| Crystal | Symmetry | System | Functional | Remark | Result | measured |
|---|---|---|---|---|---|---|
| NiCs₂H₄ (100) surface | I4/mmm, No. 139 | 6.1 Å thick film | hybrid DFT (HSE06) | - | height difference between the highest and lowest nuclei in the film 4.617 Å; minimum distance between any two atoms 1.514 Å | - |
| ordered Sc₀.₁₂₅In₀.₇₅Al₀.₁₂₅N | C2/m, No. 12 | - | DFT (PBEsol) | - | calculated largest energy gap near the Fermi level 0.657 eV; calculated gap between the highest occupied and lowest unoccupied levels 0.657 eV | - |
| Y2FeZnC | P4/mmm | - | DFT (PBEsol) | - | DOS near E_F (about ±0.4 eV) 0.486 states/eV per atom | - |
| RuTa₈ (110) surface | I4/mmm, No. 139 | 13.8 Å thick film | HISS | - | calculated E_gap 0.00 eV | - |
| Ga₂Ca₂Sr (100) surface | I4/mmm, No. 139 | 14.5 Å thick film | SCAN+rVV10 | doubtful: it includes the strain energy of another functional's geometry | surface energy 0.63 J/m^2 | - |
| AgS₂ | Cc, No. 9 | arsenic substituting for sulfur (site 4 of 4), sublattice concentration 1/24 | hybrid DFT (HSE06) | - | calculated largest energy gap near the Fermi level 1.726 eV; calculated gap between the highest occupied and lowest unoccupied levels 0.000 eV | - |
| ZnRu₄Ni₂Hf | Amm2, No. 38 | - | DFT (PBEsol) | - | formation energy -0.05 eV atom⁻¹ | - |
| RuCoP₂ (001) surface | P2₁/m, No. 11 | 11.5 Å thick film | DFT (PBEsol) | - | surface energy 1.89 J/m^2 | - |
| VTi₂Zr₂N₅ | R3̄m, No. 166 | neutral titanium vacancy, vs. pure elements, 40 atoms/cell | DFT (r2SCAN) | - | E_form 3.21 eV | - |
| B3PAsSb | Cm | (010) surface, 8.5 Å film | DFT (LDA) | - | conduction band minimum below the vacuum level 5.05 eV | - |
| ordered Cd₀.₂Hg₀.₈Se₀.₄Te₀.₆ (100) surface | I4̄m2, No. 119 | 6.8 Å thick film | hybrid DFT (HSE06) | - | ionization potential (IP) 5.44 eV | - |
| Rh₈V (110) surface | I4/mmm, No. 139 | 11.3 Å thick film | hybrid DFT (HSE06) | doubtful: it includes the strain energy of another functional's geometry | surface energy 2.46 J/m^2 | - |
| Ru₃Nb₂Y (110) surface | P4/mmm, No. 123 | 8.9 Å thick film | DFT (r2SCAN) | - | average nearest-neighbour interatomic distance 2.662 Å; height difference between the highest and lowest nuclei in the film 7.647 Å; minimum distance between any two atoms 2.483 Å | - |
| TaMo2C | - | (11-20) film, about 8 Å thick (on the ordered crystal's own axes), with Cr for the outermost Mo | DFT (r2SCAN) | doubtful: this method may have relaxed the cell to another structure than the given one | work function 3.76 eV | - |
| Mg2Zn3STe4 | R3m | - | DFT (r2SCAN) | - | lattice constant a 4.306 Å; c lattice constant 52.80 Å; crystallographic density D_x 4.625 g cm⁻³; average nearest-neighbour interatomic distance 2.595 Å; minimum distance between any two atoms 2.445 Å | - |
| CuCoRhIr | P3m1, No. 156 | - | PET-OMat-S (machine-learned potential) | without LO-TO splitting | highest-frequency Γ mode without LO–TO splitting 272 1/cm | - |
| ordered Y₂Ge₀.₅Sn₀.₅Se | I4̄m2, No. 119 | - | DFT (r2SCAN) | - | DOS near E_F (about ±0.4 eV) 0.176 states/eV per atom | - |
| SnCr₂ZnO₆ | R3, No. 146 | neutral oxygen vacancy (site 1 of 2), 40-site supercell | PBEsol+DMFT | - | largest long-lived d-shell local moment in the paramagnetic state 2.988 Bohr magnetons; maximum equal-time d-shell moment 3.138 Bohr magnetons | - |
| Ir₂UGe₂ (100) surface | P4/nmm, No. 129 | 6.2 Å thick film | DFT (PBEsol) | not the ground state | net spin moment 0.36 μ_B/atom | - |
| CoCrGe | P6₃/mmc, No. 194 | - | PBEsol+DMFT | - | largest long-lived d-shell local moment in the paramagnetic state 2.208 Bohr magnetons; maximum equal-time d-shell moment 2.817 Bohr magnetons | - |
| Na2MnSiSe4 | P-4 | - | RS-DDH | - | calculated largest energy gap near the Fermi level 3.288 eV; calculated gap between the highest occupied and lowest unoccupied levels 3.288 eV; largest local magnetic moment (spin contribution) 4.477 Bohr magnetons | - |
| Mo2SSe2Te | Cm | - | r²SCAN+rVV10 | - | calculated minimum direct band gap 1.346 eV | - |
| MgZnGa4O8 | C2/m | Cd substituting for Ga (4-fold site), 1 in 8 | r²SCAN+D4 | - | calculated largest energy gap near the Fermi level 2.025 eV; calculated gap between the highest occupied and lowest unoccupied levels 0.000 eV | undoped MgZnGa4O8 (alloy, Fd-3m): band gap = 4.75 eV (optical absorption) |
| Hf5Mn4Ga | P4/mmm | (110) surface, 8.9 Å film | BLYP | - | net spin moment 0.70 μ_B/atom | - |